We ran r2SCAN meta-GGA on chromium(111) surface (space group #229) (film 4.9 angstroms in thickness) and found that its density of states within about 0.2 eV of the Fermi energy is 1.178 states/eV per atom.

When a neutral N vacancy (site 2 of 8) in Mg3ZnSi4N8 (space group #1) (32-atom simulation cell, with respect to the elemental phases) is calculated with DFT (PBEsol), the formation enthalpy is 5.31 eV.

We ran DFT-LDA on Al2BN3 (space group #38) (remark: doubtful: it includes the strain energy of another functional's geometry) and found that its ΔE_f is -1.21 eV per atom.

When the (11-20) surface of Al2AsSb (space group R3m) (10.5 Å film) is calculated with PET-OMAD-S (machine-learned potential), the surface energy γ is 0.62 J m⁻².

We ran PET-OMAD-S (machine-learned potential) on HfZr3CN3 (space group #38) and found that its bulk modulus B is 235 GPa.

When a neutral Mg vacancy in β-magnesium silicide (24-atom host supercell, Si-rich regime) is calculated with SCAN (remark: doubtful), the formation enthalpy is 1.81 eV.

When PtPdSi(010) surface (space group #12) (film 7.9 angstroms in thickness) is calculated with r2SCAN meta-GGA, the density of states within about 0.2 eV of the Fermi energy is 0.513 states/eV per atom.

When an isolated sheet of Pb3BrCl5 is calculated with DFT (PBE), the mean nearest-neighbour (NN) spacing is 2.951 Å, the vertical distance between the top and bottom atoms is 3.210 Å, the unit cell dimension a is 7.606 Å, the average bond length from Br to its 3 closest atoms is 3.076 Å and the average bond length from Cl to its 3 closest atoms is 2.938 Å.

When an isolated sheet of LuScO2Br2 (space group #99) (layer number N = 1) is calculated with PBE+D3(BJ), the energy of cleavage is 0.31 J m⁻².

We ran DFT (PBEsol) on Zn substituting for Pt in L12 PtAu3 (space group Pm-3m) (1 in 8) and found that its unit cell dimension a is 4.034 Å, its ⟨d_NN⟩ (dopant site, 12-fold coordination) is 2.836 Å and its relative variation of the volume per atom is -0.164 %.

When a sheet of GeSb2Se2Te2 (space group R3m) (1 layer) is calculated with rVV10, the ΔE_f is -0.12 eV per atom.

When RhNiAl2 (space group #123) is calculated with optB88-vdW, the density of states within about 0.2 eV of the Fermi energy is 0.409 states/eV per atom and the mean magnitude of the group velocity on the Fermi surface is 4.933 10⁵ m/s.

In the lab, TiO2 (P42/mnm) shows an ionisation energy of 8 eV ((110) face). When rutile titanium dioxide(100) surface (film 9.2 angstroms in thickness) is calculated with DFT (PBE), the E_vac − E_VBM is 7.66 eV.

We ran DFT (PBEsol) on SnPbSi4Ge6 (space group #21) and found that its density of states within about 0.4 eV of the Fermi energy is 0.092 states/eV per atom.

When InGaPSb(11-20) surface (space group #160) (film 8.6 angstroms in thickness) is calculated with PBE+D3(BJ) (remark: doubtful: it includes the strain energy of another functional's geometry), the surface energy γ is 0.46 J m⁻².

We ran HSE06@PBE on Pb6SiO8 (space group #186) and found that its calculated widest band gap in the vicinity of the Fermi level is 3.232 eV and its calculated energy gap between occupied and unoccupied states is 3.232 eV.